Calculated properties

At the GGA-PBEsol level, LiCuCl2 (space group Pmn21) shows a theoretical smallest direct gap of 1.598 eV. At the LDA level, ScAlO3 (space group R32) shows a theoretical smallest direct gap of 4.460 eV. At the GGA-PBEsol level, ordered Sn0.75Ge0.25O2 (space group C2/m) ((001)-plane biaxial strain: +3%) shows a theoretical smallest direct gap of 0.556 eV. At the HSE06+D3(BJ) level, 2H delafossite copper(I) aluminate ((0001)-plane biaxial strain: -1.2%) shows a theoretical smallest direct gap of 3.915 eV. According to GW (G0W0@LDA), boron nitride (space group P-6m2) has a theoretical smallest direct gap of 5.908 eV. In experiments on BN (hexagonal layered, P63/mmc), the smallest direct gap is 6.36 eV (film, 300 K, photocurrent excitation spectroscopy). At the GGA-PBE level, LaYAl2O6 (space group I-42m) (ε_[100] = +0.8%, uniaxial) shows a theoretical smallest direct gap of 3.699 eV. According to RPBE, Li2LuBiS4 (space group C2/m) has a theoretical smallest direct gap of 2.529 eV. At the optB88-vdW level, ordered Ge0.5Si0.5O2 (space group C2) shows a theoretical smallest direct gap of 4.131 eV. According to GGA-PBE, HfZrSi2O8 (space group I-4m2) (-4.5% biaxial strain in the (110) plane, other dimensions held) has a theoretical smallest direct gap of 5.629 eV. At the GFN1-xTB (tight binding) level, 33R-SiC (space group R3m) (-3% uniaxial strain along [1-100], other dimensions held) shows a theoretical smallest direct gap of 2.991 eV. As measured, unstrained SiC (cubic, F-43m) has a smallest direct gap of 6.0 eV (300 K). According to RPBE, Cu2ZnO4 (space group I41/a) (remark: doubtful: the gap is so narrow that the bands may be crossed or inverted) has a theoretical smallest direct gap of 0.434 eV. At the PBE+D3(BJ) level, InGaO3 (space group I4/mcm) (at 12 GPa) shows a theoretical smallest direct gap of 0.525 eV. In the lab, InGaO3 (β-Ga2O3 type, C2/m) at ambient pressure shows a band gap of 3.3 eV (approximate). According to HSEsol, ottemannite Sn2S3 (space group Pnma) (+1% biaxial strain in the (010) plane) has a theoretical smallest direct gap of 1.236 eV. At the GGA-PBE level, Li2TaNbO6 (space group R-3) ((0001)-plane biaxial strain: -1.5%) shows a theoretical smallest direct gap of 3.016 eV. According to rev-vdW-DF2, ordered HfS0.25Se1.75 (space group P3m1) ((0001)-plane biaxial strain: +1%) has a theoretical smallest direct gap of 1.275 eV. At the HSE06 level, BaSrTi2O6 (space group Amm2) shows a theoretical smallest direct gap of 3.793 eV. When BaSrTi2O6 (alloy, Pm-3m) is measured, the smallest direct gap is 3.96 eV (film, optical transmittance). At the HSE06 level, Ge5Si7 (space group P3m1) shows a theoretical smallest direct gap of 0.988 eV. At the HSE06 level, PbCdTe2 (space group R-3m) shows a theoretical smallest direct gap of 1.361 eV. According to HSE06@PBE, In3GaAl2P6 (space group P3m1) (+1.12% shear strain between [11-20] and [0001]) has a theoretical smallest direct gap of 1.613 eV. According to WC, perovskite potassium magnesium trifluoride (space group Pm-3m) ((001)-plane biaxial strain: +1%) has a theoretical smallest direct gap of 7.402 eV. According to r²SCAN, MgZnSi2N4 (space group Pc) (sheared by +5.4% between the [010] and [001] axes) has a theoretical smallest direct gap of 4.286 eV. According to GGA-PBEsol, KSc2AgTe4 (space group P2/m) has a theoretical smallest direct gap of 0.360 eV. According to GW (G0W0@PBE), ScInN2 (space group P3m1) has a theoretical smallest direct gap of 2.020 eV. At the PBE0 level, Ba2TiSnO6 (space group P4/mmm) (pressurized to 9 GPa) shows a theoretical smallest direct gap of 4.320 eV.